First-principles data

MACE-MPA-0 (machine-learned potential) run on AlNiRhTi (space group F-43m, cubic) finished: Hill shear modulus = 35.91 GPa, VRH-averaged elastic modulus E = 100.7 GPa, elastic constant C11 = 181.0 GPa, elastic constant C12 = 164.9 GPa, elastic constant C44 = 85.04 GPa, Voigt-Reuss-Hill Poisson ratio ν_VRH = 0.402
rVV10 run on GaInTe3 (space group Cmc2_1, orthorhombic) finished: cell volume per atom = 33.5 Å3/atom
SevenNet-l3i5 (machine-learned potential) run on BaCaO6RuSr (space group I-4, tetragonal) finished: formation enthalpy = -2.15 eV/atom
WC run on galena (PbS), under biaxial strain of -1% in the (111) plane finished: cell volume per atom = 25.8 Å3/atom [measured: unstrained PbS (Fm-3m): volume 26.06 Å³/atom (250 K, diffraction)]
DFT-PBEsol run on AlNi2Ti (space group Fm-3m, cubic) finished: density of states within about 0.2 eV of the Fermi energy = 0.856 states/eV per atom, mean carrier speed at the Fermi energy = 3.063 10⁵ m/s
rev-vdW-DF2 run on GaPd2Sc3 (space group P4/mmm, tetragonal) (remark: doubtful: it includes the strain energy of another functional's geometry) finished: formation enthalpy = -0.85 eV/atom
WC run on Ti4CO (space group P2/m), on the lattice of Zr4CO finished: density of states within about 0.2 eV of the Fermi energy = 1.015 states/eV per atom
rev-vdW-DF2 run on Ca5Se4Te (space group Immm, orthorhombic) finished: cell volume per atom = 27.0 Å3/atom
r2SCAN+rVV10 run on MgNiPt2 (space group Cmmm, orthorhombic), under +6.75% shear between [010] and [100] finished: magnetization M = 0.27 μ_B/atom
DFT-HSE06 run on Ag2CdS4Zr (space group I-42m, tetragonal), under biaxial strain of -0.5% in the (100) plane finished: cell length c = 11.67 Å, theoretical density = 4.575 g/cm³, nearest-neighbor distance averaged over all atoms = 2.474 Å, minimum first-shell coordination distance d_min of S = 2.420 Å, distance from sulfur to the furthest atom in its first coordination sphere = 2.571 Å, lattice strain perpendicular to the (100) planes = 0.758 %
PET-OMat-S (machine-learned potential) run on Hf3SeTe2 (space group R32, rhombohedral) finished: formation enthalpy = -0.79 eV/atom
DFT-HSE06 run on AlAs5Ga3In (space group Imm2, orthorhombic) finished: calculated minimum vertical band gap = 1.245 eV
WC run on Co2RuSn (space group Fm-3m, cubic) finished: magnetization M = 1.01 μ_B/atom
RPA@r2SCAN run on Bi2CaO6 (space group P-31m, trigonal) finished: formation enthalpy = -1.48 eV/atom
DFT-PBEsol run on Ag2InTi3 (space group P4/mmm, tetragonal) finished: density of states within about 0.4 eV of the Fermi energy = 1.151 states/eV per atom, spin polarisation in the vicinity of the Fermi level = 0.02 %, frequency of the highest optical mode at Γ in the computed cell = 260.2 1/cm, maximum local spin moment = 0.705 μ_B
PET-OMat-S (machine-learned potential) run on BaCu2Mg2 (space group I4/mmm, tetragonal), uniaxial [001] strain of +1.5%, laterally clamped (remark: without LO-TO splitting) finished: top zone-centre optical mode = 226 1/cm
MACE-MPA-0 (machine-learned potential) run on Au2CdLaZn (space group F222, orthorhombic) finished: cell volume per atom = 22.6 Å3/atom
r2SCAN+rVV10 run on MoSe3TeZr (space group P3m1, trigonal) (remark: without LO-TO splitting) finished: top zone-centre optical mode = 298 1/cm
DFT-PBEsol run on BrCl3CsOV (space group P1, triclinic), under biaxial strain of +2% in the (100) plane finished: calculated minimum vertical band gap = 0.959 eV
DFT-HSE06 run on MgCd3O4 (space group P-4m2) finished: calculated electronic band gap = 1.35 eV
DFT-r2SCAN run on Cl2Li (space group P-1, triclinic) (remark: doubtful) finished: calculated electronic band gap = 3.06 eV
DFT-r2SCAN run on lonsdaleite Ge, under biaxial strain of -1.2% in the (11-20) plane finished: calculated electronic band gap = 0.00 eV
DFT-r2SCAN run on GeSiW2 (space group P2/m, monoclinic), lattice parameters set to Ti2SiGe values finished: nearest-neighbor distance averaged over all atoms = 2.548 Å, mean W-site bond distance (CN = 12) = 2.815 Å
PET-OMAD-S (machine-learned potential) run on GaNbO4 (space group C2/m) finished: incompressibility = 173 GPa